First-principles data

With GGA-PBE, we obtain for B1 indium(III) nitride a longitudinal wave speed cL in a polycrystal of 5.899 km s⁻¹, a transverse sound velocity vt of the polycrystalline aggregate of 3.400 km s⁻¹ and a Debye temperature from elastic constants of 477.6 K. Experimentally, InN (P63mc) has a Debye temperature of 660 K (calorimetric, fit over narrow temperature range, heat capacity Debye fit).
Calculations on cubic perovskite MgRbF3 (Pm-3m) with GGA-PBE yield a longitudinal wave speed cL in a polycrystal of 5.508 km s⁻¹, a transverse sound velocity vt of the polycrystalline aggregate of 3.231 km s⁻¹ and a Debye temperature from elastic constants of 441.6 K.
Calculations on In3Al2BP3Sb3 (P31m) with PET-OMat-S (machine-learned potential) yield a longitudinal wave speed cL in a polycrystal of 4.689 km s⁻¹, a transverse sound velocity vt of the polycrystalline aggregate of 2.647 km s⁻¹ and a Debye temperature from elastic constants of 295.7 K.
Calculations on ordered Na2AgSb0.5As0.5 (Amm2, #38) with GGA-PBE yield a longitudinal wave speed cL in a polycrystal of 3.320 km s⁻¹, a transverse sound velocity vt of the polycrystalline aggregate of 1.872 km s⁻¹ and a Debye temperature from elastic constants of 211.5 K.
With LDA, we obtain for silver(I) bromide (AgBr) (F-43m, #216) a longitudinal wave speed cL in a polycrystal of 2.963 km s⁻¹, a transverse sound velocity vt of the polycrystalline aggregate of 0.799 km s⁻¹ and a Debye temperature from elastic constants of 89.98 K. Measurements on AgBr (Fm-3m) find a longitudinal speed of sound of 3.06 km/s (low temperature, LA phonon velocity near zone centre) and a Debye temperature of 144 K (298 K, calorimetric, fitted to room-temperature data).
Calculations on ordered Si0.5Ge2.5C (P-42m, #111) with GGA-PBE yield a longitudinal wave speed cL in a polycrystal of 6.103 km s⁻¹, a transverse sound velocity vt of the polycrystalline aggregate of 3.659 km s⁻¹ and a Debye temperature from elastic constants of 466.6 K.
With GFN1-xTB (tight binding), we obtain for In2Ga6P6SbAs (P1) a longitudinal wave speed cL in a polycrystal of 4.993 km s⁻¹, a transverse sound velocity vt of the polycrystalline aggregate of 2.661 km s⁻¹ and a Debye temperature from elastic constants of 307.5 K.
Calculations on 3C-gallium(III) phosphide with PBEsol+D3 yield a longitudinal wave speed cL in a polycrystal of 5.984 km s⁻¹, a transverse sound velocity vt of the polycrystalline aggregate of 3.463 km s⁻¹ and a Debye temperature from elastic constants of 420.8 K. Experiment gives GaP (F-43m) a longitudinal speed of sound of 6.32 km/s (298 K), a transverse speed of sound of 3.75 km/s and a Debye temperature of 444 K (from the low-temperature elastic constants, on a single crystal).
With PET-MAD-S 1.6+D3(BJ) (machine-learned potential), we obtain for Al2As4B3P (Cm, #8) a longitudinal wave speed cL in a polycrystal of 6.878 km s⁻¹, a transverse sound velocity vt of the polycrystalline aggregate of 4.184 km s⁻¹ and a Debye temperature from elastic constants of 542.5 K.
With PBE+D3(BJ), we obtain for cubic antiperovskite OPbSr3 (remark: doubtful) a longitudinal wave speed cL in a polycrystal of 4.057 km s⁻¹, a transverse sound velocity vt of the polycrystalline aggregate of 2.531 km s⁻¹ and a Debye temperature from elastic constants of 276.1 K.
Calculations on Si4Ge3C (P-43m) with GFN1-xTB (tight binding) yield a longitudinal wave speed cL in a polycrystal of 6.652 km s⁻¹, a transverse sound velocity vt of the polycrystalline aggregate of 3.564 km s⁻¹ and a Debye temperature from elastic constants of 440.4 K.
With LDA, we obtain for SnGeSiN4 (P21/m) a longitudinal wave speed cL in a polycrystal of 7.247 km s⁻¹, a transverse sound velocity vt of the polycrystalline aggregate of 3.469 km s⁻¹ and a Debye temperature from elastic constants of 496.6 K.